We ran rev-vdW-DF2 on SnGeSeTe (Pmc21) (+1% biaxial strain in the (100) plane) and found that its mean atomic volume is 28.2 Å³ per atom.
When ordered InP0.5As0.5 (P-4m2, tetragonal) (uniaxially strained by +0.75% along [001]) is calculated with LDA, the mean atomic volume is 26.5 Å³ per atom.
When ordered Hf0.5Zr0.5S2 (I-4m2, tetragonal) is calculated with PBEsol, the mean atomic volume is 22.7 Å³ per atom.
When Mo2N (R-3m, rhombohedral) (uniaxially strained by +1.5% along [0001]) is calculated with PBEsol, the mean atomic volume is 11.8 Å³ per atom. As measured, unstrained Mo2N (I41/amd) has a volume of 11.76 Å³/atom (diffraction).
We ran PBE on CSi2 (C2/m, monoclinic) (-0.8% (100) biaxial strain) and found that its mean atomic volume is 13.3 Å³ per atom.
We ran SevenNet-0 (machine-learned potential) on TaFeSr2O6 (P4/mmm, tetragonal) (uniaxially strained by -1.6% along [100]) and found that its mean atomic volume is 13.0 Å³ per atom. Experiment gives unstrained TaFeSr2O6 (P21/c) a volume of 12.57 Å³/atom (diffraction).
When L12 Fe3Pt (Pm-3m) (-1% uniaxial strain along [001]) is calculated with PBEsol, the mean atomic volume is 12.3 Å³ per atom. Experimentally, unstrained Fe3Pt (Pm-3m) has a volume of 12.97 Å³/atom (diffraction).
We ran revPBE on half-Heusler SnPdZr and found that its mean atomic volume is 22.1 Å³ per atom. Experiment gives SnPdZr (F-43m) a volume of 21.05 Å³/atom (diffraction).
We ran r2SCAN+rVV10 on Ni3PtSi4 (Pm, monoclinic) and found that its mean atomic volume is 12.6 Å³ per atom.
We ran PBE on ordered Sn0.75Si0.25 (R3m, rhombohedral) and found that its mean atomic volume is 32.3 Å³ per atom.
When GeSb2Se4 (I-4m2, tetragonal) (P = 4 GPa) is calculated with LDA, the mean atomic volume is 23.4 Å³ per atom.
We ran PBE on BiKO3 (R-3c, rhombohedral) and found that its mean atomic volume is 15.4 Å³ per atom.
When alpha-SnO (P4/nmm) (-2% biaxial strain in the (001) plane) is calculated with PBE+D3(BJ), the mean atomic volume is 17.0 Å³ per atom. In experiments on unstrained SnO (P4/nmm), the volume is 18.13 Å³/atom (296 K, diffraction).
We ran r2SCAN on AlIn6PAs6 (Cm, monoclinic) and found that its mean atomic volume is 27.2 Å³ per atom.
When hexagonal La2O2S is calculated with r2SCAN, the mean atomic volume is 19.8 Å³ per atom. Measurements on La2O2S (P-3m1) find a volume of 19.70 Å³/atom (diffraction).
When beta-GeBr4 (P = 3 GPa) is calculated with r2SCAN+D3(BJ), the mean atomic volume is 28.1 Å³ per atom. In the lab, GeBr4 (P21/c) at ambient pressure shows a volume of 34.68 Å³/atom (93 K, diffraction).
When MoHf3N2 (Amm2, orthorhombic) is calculated with PET-OMat-S (machine-learned potential), the mean atomic volume is 14.6 Å³ per atom.
When CoPtGeSi (Pmc21, orthorhombic) (uniaxially strained by -4.5% along [100]) is calculated with SevenNet-l3i5 (machine-learned potential), the mean atomic volume is 14.2 Å³ per atom.
When cubic SrRuO3 (Pm-3m) is calculated with LDA, the mean atomic volume is 11.6 Å³ per atom. Measurements on SrRuO3 (Pnma) find a volume of 12.08 Å³/atom (diffraction).
We ran rev-vdW-DF2 on PbFCl-type BiOBr (uniaxially strained by -0.75% along [100]) and found that its mean atomic volume is 21.2 Å³ per atom. In the lab, unstrained BiOBr (P4/nmm) shows a volume of 20.64 Å³/atom (diffraction).
We ran PBE on ordered Ge0.75Si0.25 (P-4m2, tetragonal) (uniaxially strained by +1.5% along [100]) and found that its mean atomic volume is 23.2 Å³ per atom.
When RhAl (C2/m, monoclinic) is calculated with MACE-MPA-0 (machine-learned potential), the mean atomic volume is 13.9 Å³ per atom.
We ran LDA on Pd2SnGe (Pmn21) and found that its mean atomic volume is 16.9 Å³ per atom.
When PbAg2GeTe4 (Ama2, orthorhombic) is calculated with AM05, the mean atomic volume is 30.8 Å³ per atom.
We ran PBE+D3(BJ) on CdI2-type SnSe2 and found that its mean atomic volume is 25.6 Å³ per atom. When SnSe2 (P-3m1) is measured, the volume is 25.64 Å³/atom (diffraction).
We ran PBEsol on YP (P63/mmc, hexagonal) and found that its mean atomic volume is 27.0 Å³ per atom. Measurements on YP (Fm-3m) find a volume of 22.69 Å³/atom (diffraction).
When L12 Pt3Ni (Pm-3m) is calculated with PBEsol, the mean atomic volume is 14.0 Å³ per atom.
We ran optB88-vdW on AlB2-type VB2 and found that its mean atomic volume is 7.9 Å³ per atom. As measured, it has a volume of 7.93 Å³/atom (295 K, diffraction).
We ran r2SCAN on ordered CGe2.5Si2.5 (P3m1, trigonal) and found that its mean atomic volume is 18.0 Å³ per atom.
When CoCd2MgO4 (Cm, monoclinic) (uniaxially strained by -4.5% along [001]) is calculated with r2SCAN, the mean atomic volume is 13.8 Å³ per atom.
We ran PBEsol on NiPtCu6 (P4/mmm, tetragonal) and found that its mean atomic volume is 11.8 Å³ per atom.
When Ru2Ba2N3F3 (Fmm2, orthorhombic) (uniaxially strained by -1.6% along [100]) is calculated with PBE, the mean atomic volume is 19.5 Å³ per atom.